DFT results

We ran r2SCAN-L on Sc3S (Cmcm) (+3% uniaxial strain along [010]) and found that its N(E) within ~0.2 eV of EF is 0.905 states/eV per atom.
When Al2ZnO4 spinel (+3.6% biaxial strain in the (111) plane, other dimensions held) is calculated with GLLB-SC, the hole effective mass (harmonic mean over directions) is 0.966 m0.
We ran r²SCAN on Mo2Ti2HfN5 (R3m) and found that its volume per atom is 10.1 Å^3/atom.
We ran r²SCAN on Ga5P2As2Sb (C2) and found that its longitudinal acoustic velocity (polycrystalline average) is 5.255 km s⁻¹, its polycrystalline shear wave velocity is 3.111 km s⁻¹ and its ΘD (elastic) is 362.0 K.
We ran GGA-PBEsol on AlFeCo2 (Fm-3m) and found that its lattice parameter a is 5.624 Å, its theoretical density is 7.494 g/cm³, its average nearest-neighbor distance ⟨dNN⟩ is 2.435 Å, its shortest Al–neighbor distance in the first coordination shell is 2.435 Å and its maximum first-shell Al–neighbour separation r_max is 2.435 Å. In experiments on AlFeCo2 (Fm-3m), a = 5.74 Å.
We ran PET-OMat-S (machine-learned potential) on La4Co4AlGa (C2) and found that its wavenumber of the lowest-lying optical phonon at the Brillouin zone centre (negative if imaginary) is 55.14 cm-1.
When FeLaBaO4 (I4mm) is calculated with SCAN, the magnetic moment per atom is 0.68 μB/atom.
We ran r²SCAN on InPd6V (P4/mmm) and found that its polycrystalline shear wave velocity is 2.436 km s⁻¹ and its ΘD (elastic) is 328.1 K.
When SnIn2Cu2Sb (R3m) is calculated with r2SCAN+rVV10, the formation energy from the elements is 0.00 eV/atom.
When MoReNb4 (Cmmm) (at 3 GPa) is calculated with GGA-PBEsol, the N(E) within ~0.2 eV of EF is 0.553 states/eV per atom.
When NbTa5Mo6 (Immm) is calculated with r2SCAN+SOC, the N(E) within ~0.4 eV of EF is 0.726 states/eV per atom.
We ran GGA-PBEsol on V2WTaC4 (C2/m) (on the lattice of ZrWV2C4) and found that its Hill-averaged shear modulus GH is 194.2 GPa, its E_VRH is 475.3 GPa, its Hill-averaged Poisson ratio is 0.223, its longitudinal acoustic velocity (polycrystalline average) is 7.164 km s⁻¹, its polycrystalline shear wave velocity is 4.276 km s⁻¹ and its ΘD (elastic) is 652.8 K.
We ran HSE on CsSbCl6 (R-3m) and found that its theoretical band gap is 3.19 eV.
We ran DFT-LDA on SnGeS2 (P4/mmm) (remark: without LO-TO splitting) and found that its ω_max(Γ) is 174 cm-1.
We ran GGA-PBEsol on ZrNbN2 (C2/m) and found that its formation energy from the elements is -1.60 eV/atom.
We ran PBEsol+DMFT on TaCoGe2 (P4/nmm) and found that its max. long-lived d moment (PM state) is 0.190 Bohr magnetons, its largest equal-time local magnetic moment of any d shell is 1.403 Bohr magnetons and its quasiparticle mass renormalisation is 1.243.
When C2H6Cd (P21/c) is calculated with r²SCAN, the conduction-band effective mass is 0.76 m0.
When t-VLaO4 (+2% uniaxial strain along [100], other dimensions held) is calculated with HSE, the theoretical lowest direct bandgap is 4.572 eV.
We ran r²SCAN on Co3Ge2S2 (R-3m) (+4.5% shear strain between [0001] and [1-100]) and found that its magnetic moment per atom is 0.14 μB/atom.
We ran rVV10 on C8H5ClN4 (P-1) (at 3 GPa) (remark: doubtful: two programs disagree under rVV10) and found that its hole effective mass (harmonic mean over directions) is 1.597 m0.
When YMn3Ga9 (C2/m) is calculated with GGA-PBEsol (remark: doubtful: the run may have ended in a false, metastable or unconverged electronic or spin state), the magnetic moment per atom is 0.35 μB/atom.
When NiSeO3 (Pnma) (-3% biaxial strain in the (001) plane) is calculated with HSE (remark: not the ground state), the maximum first-shell O–neighbour separation r_max is 1.719 Å and the εzz (z normal to the (001) plane) is 2.306 %.
When CoMnV6 (Cmmm) (-0.75% biaxial strain in the (010) plane) is calculated with r²SCAN, the N(E) within ~0.4 eV of EF is 0.833 states/eV per atom, the strain energy is 1.949 meV per atom and the average in-plane normal stress (+ tensile, − compressive) is -3.465 GPa.
We ran HSE on CuIn2Bi (R3m) (+1.2% biaxial strain in the (0001) plane) and found that its theoretical band gap is 0.00 eV.
We ran HSE on TlPd8 (I4/mmm) and found that its N(E) within ~0.2 eV of EF is 0.758 states/eV per atom.
When PbS (Amm2) (+1% biaxial strain in the (001) plane) is calculated with sX-LDA, the theoretical lowest direct bandgap is 0.822 eV. In experiments on unstrained PbS (rocksalt, Fm-3m), the smallest direct gap is 0.41 eV (300 K).
When Zr5Cd2C3 (R-3m) is calculated with r²SCAN, the theoretical density is 6.864 g/cm³, the average nearest-neighbor distance ⟨dNN⟩ is 2.472 Å, the lattice parameter a is 3.340 Å, the length of lattice vector c is 53.86 Å and the mean bond length between the Cd site and its 12 nearest neighbours is 3.276 Å.
When GeFBr (P21/m) is calculated with rVV10, the hole effective mass (harmonic mean over directions) is 0.578 m0.
When Pb4SbAsBr2 (I-4m2) (+1.5% biaxial strain in the (001) plane) is calculated with WC, the theoretical band gap is 0.00 eV.
When Mg3Ni2PdGa3 (P-6) is calculated with DFT-LDA, the theoretical band gap is 0.00 eV.
We ran GGA-PBEsol on Cd2Pb2S3Se (R3m) and found that its formation energy from the elements is -0.52 eV/atom.
When GaNaAsH (P63mc) is calculated with EV93, the average electronic part of the relative permittivity is 7.272 and the orientationally averaged refractive index in the long-wavelength limit is 2.697.